DFT results

pyrochlore In2Si2O7, applied [001]–[110] shear of +5.4%
functional: GLLB-SC
calculated band gap: 4.25 eV

MoP2 (space group Cmc21), at 3 GPa
functional: BEEF-vdW
density of states within about 0.2 eV of the Fermi level: 0.172 states/eV per atom

trigonal Ru2Si3 (ruthenium silicide) (space group P-3m1)
functional: r2SCAN
formation energy: -0.38 eV per atom

orthorhombic Mo-Cu-Ru-Ni compound MoCu3RuNi3 (space group Aem2)
functional: HSE06
calculated band gap: 0.00 eV

monoclinic Ga2Se3, -1% uniaxial strain parallel to [001]
functional: PBEsol
hole mass (harmonic mean over directions): 0.273 m_e
energy relative to the unstrained cell: 0.620 meV/atom
uniaxial stress, positive in tension: -0.699 GPa

monoclinic CdSnS (cadmium tin sulfide) (space group P2_1/m)
functional: PBEsol
elastic Debye temperature: 146.5 K

tetragonal Zr-Co-Al compound ZrCo3Al2 (space group P4/mmm)
functional: MACE-MPA-0 (machine-learned potential)
remark: without LO-TO splitting
highest zone-center phonon frequency: 337 cm⁻¹

orthorhombic Sc-Co-Zn compound Sc2Co2Zn (space group Immm)
functional: PBEsol+DMFT
largest lasting moment of a d shell in the paramagnet: 0.166 μB
largest instantaneous moment of a d shell: 1.397 μB
mass enhancement of the quasiparticles: 1.284

triclinic InSeO3H (space group P-1)
functional: PBEsol
median energy of the optical transitions: 6.704 eV

Ga5NAs2Sb2 (space group R3m)
functional: HSE06
formation energy: -0.08 eV per atom

Tl4RuO4 (space group C2/m)
functional: rSCAN
remark: doubtful: it includes the strain energy of another functional's geometry
formation energy: -0.76 eV per atom

orthorhombic Ti-Ta-Nb compound Ti2Ta3Nb3 (space group Immm)
functional: r2SCAN
lattice constant a: 3.323 Å
lattice constant b: 4.573 Å
lattice constant c: 18.77 Å
density: 10.68 g/cm³
mean distance to the nearest neighbour: 2.810 Å

Ti2AlN MAX phase, +1.6% uniaxial strain parallel to [0001]
functional: PBEsol
volume: 13.0 Å³ per atom

TaNbCo3Cu (space group R3m)
functional: r2SCAN+rVV10
remark: doubtful: a missing or small moment may come from starting with too little spin, or none
density of states within about 0.2 eV of the Fermi level: 1.047 states/eV per atom

W3MoSe6Te2 (space group Pmm2), +2.25% shear strain between [010] and [001]
functional: rev-vdW-DF2
energy relative to the unstrained cell: 0.587 meV/atom
shear stress: 0.376 GPa

Cu4LiAl (space group C2/m)
functional: PBEsol
elastic Debye temperature: 381.6 K

NiAs-type ScTe (space group P63/mmc), -1% biaxial strain in the (10-10) plane
functional: r2SCAN
remark: doubtful
mean Fermi velocity: 2.963 10⁵ m/s

hexagonal V-Fe-Co compound V2Fe3Co (space group P6_3/mmc)
functional: PBEsol
volume: 11.1 Å³ per atom

hexagonal Ba2PtIrSb2 (barium platinum iridium antimonide) (space group P-6m2)
functional: PBEsol
remark: without LO-TO splitting
highest zone-center phonon frequency: 196 cm⁻¹

FeC4O4 (space group Ibam), +1% uniaxial strain along [100]
functional: HSE06
calculated smallest direct gap: 3.107 eV

tetragonal Ru6AlSi (ruthenium aluminum silicide) (space group P4/mmm)
functional: PBEsol
calculated band gap: 0.00 eV

triclinic C12H12N2Te2 (space group P-1), P = 4 GPa
functional: r2SCAN+D3(BJ)
volume: 9.4 Å³ per atom
experimental value: C12H12N2Te2 (P-1) at ambient pressure: volume = 11.63 Å³/atom (93 K, diffraction)

cubic Mg6SnO8 (magnesium tin oxide) (space group Fm-3m), ε_biax = +0.75% in the (001) plane
functional: r2SCAN0
calculated smallest direct gap: 6.723 eV

cubic Rb3CrTe4 (rubidium chromium telluride) (space group I-43m)
functional: N12
net magnetic moment: 0.12 μB per atom

cubic Zn6SnSiNF (space group F-43m)
functional: r2SCAN
formation energy: 0.16 eV per atom

C6H8Tl2O4 (space group P-1)
functional: HSE06+D3(BJ)
calculated smallest direct gap: 4.559 eV
hole mass (harmonic mean over directions): 1.868 m_e

hexagonal La-Cu-Al compound LaCu3Al2 (space group P6/mmm), constrained to the LaAg3Al2 lattice
functional: r2SCAN+rVV10
density of states within about 0.2 eV of the Fermi level: 0.519 states/eV per atom

orthorhombic La-Cu-Zn compound La2Cu2Zn (space group Immm)
functional: r2SCAN
density of states within about 0.2 eV of the Fermi level: 0.733 states/eV per atom

monoclinic Au3BiTe4 (gold bismuth telluride) (space group C2/m)
functional: r2SCAN
lattice constant a: 11.62 Å
lattice constant b: 8.466 Å
lattice constant c: 4.504 Å
density: 9.829 g/cm³
mean distance to the nearest neighbour: 2.805 Å
β of the conventional cell: 91.93 °

Ga7P2As3Sb2 (space group Cm), at 2 GPa
functional: PBEsol
onset of strong absorption (10 per μm): 1.819 eV
reflectance at 589 nm: 43.80 %
refractive index at 589 nm: 4.548
extinction coefficient at 589 nm: 1.261
refractive index at 193 nm: 0.993
extinction coefficient at 193 nm: 2.597

NbVI6 (space group P-31m), +1.5% uniaxial strain along [11-20]
functional: r2SCAN+D3(BJ)
lattice constant c: 6.511 Å
density: 5.158 g/cm³
mean distance to the nearest neighbour: 2.801 Å
shortest distance from Nb to its first shell of neighbours: 2.799 Å
longest distance from Nb to its first shell of neighbours: 2.802 Å
mean transverse strain: -0.211 %

orthorhombic Cu2Ge2SSe3 (space group Cmmm)
functional: r2SCAN-L
remark: doubtful: it includes the strain energy of another functional's geometry
formation energy: -0.09 eV per atom